{"compound": "YSc₆Se₈", "space_group": "Fm-3m", "method": "r2SCAN, from the optical spectrum", "plasma energy of the free electrons [eV]": 4.13}
{"compound": "L-SbOF", "space_group": "Pnma", "experimental value": "volume = 16.62 Å³/atom (diffraction)", "method": "r²SCAN", "volume [Å³ per atom]": 17.7}
{"compound": "CaMgZn₄Al₄Ge₄", "space_group": "P3m1", "method": "r²SCAN", "shear modulus [GPa]": 42, "Young's modulus [GPa]": 104}
{"compound": "Zn₃SbTe₂", "space_group": "P3m1", "system": "(01-14)-oriented surface", "method": "r2SCAN+rVV10", "surface energy [J/m²]": 0.50}
{"compound": "GeO2", "space_group": "P2/m", "experimental value": "GeO2 (rutile, P42/mnm): band gap = 4.6 eV (single crystal, spectroscopic ellipsometry)", "method": "HSE06", "calculated band gap [eV]": 3.96}
{"compound": "Ni₅Be₄Si₂", "space_group": "P-3m1", "method": "r²SCAN", "resistivity at 300 K [μΩ cm]": 10.7}
{"compound": "HgWS₂", "space_group": "P-3m1", "method": "r2SCAN+rVV10", "volume [Å³ per atom]": 20.1}
{"compound": "Ba₂TiTa₂O₆(BO₃)₂", "space_group": "R-3", "method": "r2SCANh", "net moment [μB per atom]": 0.00}
{"compound": "ordered In₀.₈Ga₀.₂N", "space_group": "P4₂/mnm", "method": "r2SCAN+rVV10", "net moment [μB per atom]": 0.00}
{"compound": "Ca₆PdSi₂", "space_group": "P-62m", "system": "start: r²SCAN", "method": "G0W0@r2SCAN", "lifetime of electrons at 2 eV by G0W0 [fs]": 4.2, "inelastic mean free path of electrons at 2 eV by G0W0 [nm]": 0.8, "lifetime of holes at 2 eV by G0W0 [fs]": 2.0, "inelastic mean free path of holes at 2 eV by G0W0 [nm]": 0.5, "inelastic mean free path of electrons at 5 eV by G0W0 [nm]": 0.2}
{"compound": "Cr₃GeB₄", "space_group": "P-6m2", "method": "r²SCAN", "energy of formation [eV per atom]": -0.27}
{"compound": "ZrBr₂", "space_group": "P6₃/mmc", "method": "r²SCAN", "shear modulus [GPa]": 16, "Young's modulus [GPa]": 40}
{"compound": "Zr2TiPd", "space_group": "Cmcm", "method": "r²SCAN", "volume [Å³ per atom]": 19.8}
{"compound": "Ti5ON4", "space_group": "R-3m", "method": "GGA-PBEsol", "logarithmic mean energy of the phonons that couple [meV]": 26.2, "London penetration depth without defects [nm]": 45, "coherence length without defects [nm]": 16, "spread of the superconducting gap over the Fermi surface [%]": 43, "product of λ and the phonons' mean square energy [meV²]": 1342}
{"compound": "GaSn₂Si₂", "space_group": "I-4", "method": "r2SCAN+rVV10", "net moment [μB per atom]": 0.00}
{"compound": "Mg₂Sb₂Te₅", "space_group": "P-3m1", "method": "r²SCAN", "bulk modulus [GPa]": 26}
{"compound": "Sr2AlRhO6", "space_group": "Cm", "system": "(010) surface", "method": "r²SCAN", "ionization potential [eV]": 5.53}
{"compound": "ordered Hg₀.₂₅Cd₀.₇₅Sb₀.₇₅As₀.₅P₀.₇₅", "space_group": "P2₁", "system": "temperature: 300", "method": "r²SCAN", "share of the heat-carrying phonons' scattering that is by four-phonon collisions at 300 K by the Boltzmann equation in r2SCAN [%]": 16.6, "free path beyond which half of the heat is carried at 300 K by the Boltzmann equation in r2SCAN [nm]": 116.0}
{"compound": "Na3CaSi8", "space_group": "P-3m1", "method": "r²SCAN", "contrast of the reflectance between polarisations at 633 nm [points]": 12, "redness a* less yellowness b*": 6.0}
{"compound": "Pt₆AsS₁₁", "space_group": "P2/m", "method": "r²SCAN", "bulk modulus [GPa]": 60}
{"compound": "α-quartz SiO₂", "space_group": "P3₂21", "experimental value": "density = 2651 kg/m³ (quartz, single crystal, trigonal 32), cohesive energy = 446 kcal/mol (quartz, 298 K)", "method": "r²SCAN", "density [g/cm³]": 2.63, "energy above competing phases [meV/atom]": -390, "cohesive energy [eV/atom]": 6.47}
{"compound": "Re₃TcRu₂B₉", "space_group": "P3m1", "method": "r²SCAN", "density [g/cm³]": 11.12, "energy above competing phases [meV/atom]": 21, "cohesive energy [eV/atom]": 6.88, "states at Fermi level [per eV per atom]": 0.29}
{"compound": "Ca2Ta2O6F", "space_group": "Fd-3m", "system": "(111) surface", "method": "GGA-PBEsol", "remark": "perhaps lowered by a distortion", "surface energy [J/m²]": 0.83}
{"compound": "SrIn₂N₂", "space_group": "R-3m", "method": "r²SCAN", "volume [Å³ per atom]": 17.6}